In the lab, CuF2 (P21/c) shows an ordered moment of 0.75 μB (monoclinic distorted rutile, for Cu, neutron powder diffraction). PBEsol predicts that monoclinic copper difluoride (P2₁/c) has a largest local moment of 0.63 Bohr magnetons, a μ_0M_s of 0.00 T and a ferromagnetic stabilization energy relative to the lowest competing magnetic order of -7 meV per magnetic atom. r2SCAN+U+rVV10 gives the cesium vanadium fluoride CsVF₄ (P4/mmm) a largest local moment of 1.50 Bohr magnetons, a μ_0M_s of 0.00 T and a ferromagnetic stabilization energy relative to the lowest competing magnetic order of -21 meV per magnetic atom. r2SCAN+U predicts that the rubidium vanadium chloride Rb₃VCl₆ (R3̄m) has a largest local moment of 1.76 Bohr magnetons, a μ_0M_s of 0.00 T and a ferromagnetic stabilization energy relative to the lowest competing magnetic order of 0.0 meV per magnetic atom. r2SCAN+U predicts that the rubidium lithium cobalt fluoride Rb₂LiCoF₆ (P6₃mc) (remark: the magnetic order is undecided) has a largest local moment of 3.13 Bohr magnetons, a μ_0M_s of 0.00 T and a ferromagnetic stabilization energy relative to the lowest competing magnetic order of 0.0 meV per magnetic atom. r2SCAN predicts that the chromium thorium vanadium sulfide CrTh₂VS₆ (P2₁/c) has a largest local moment of 3.22 Bohr magnetons, a μ_0M_s of 0.00 T and a ferromagnetic stabilization energy relative to the lowest competing magnetic order of -13 meV per magnetic atom. r2SCAN+U gives the potassium iron uranium oxide K₂Fe₃U₂O₁₀ (P1) (remark: the magnetic order is undecided) a largest local moment of 3.70 Bohr magnetons, a μ_0M_s of 0.00 T and a ferromagnetic stabilization energy relative to the lowest competing magnetic order of -59 meV per magnetic atom. r2SCAN+U predicts that Ba₂EuNiTa₂O₉ (P3̄m1) (remark: the magnetic order is undecided) has a largest local moment of 6.83 Bohr magnetons, a μ_0M_s of 0.00 T and a ferromagnetic stabilization energy relative to the lowest competing magnetic order of 0.0 meV per magnetic atom. r2SCAN+U predicts that CaCo4O5 (Cmc21) has a largest local moment of 2.47 Bohr magnetons, a μ_0M_s of 0.00 T and a ferromagnetic stabilization energy relative to the lowest competing magnetic order of -39.2 meV per magnetic atom.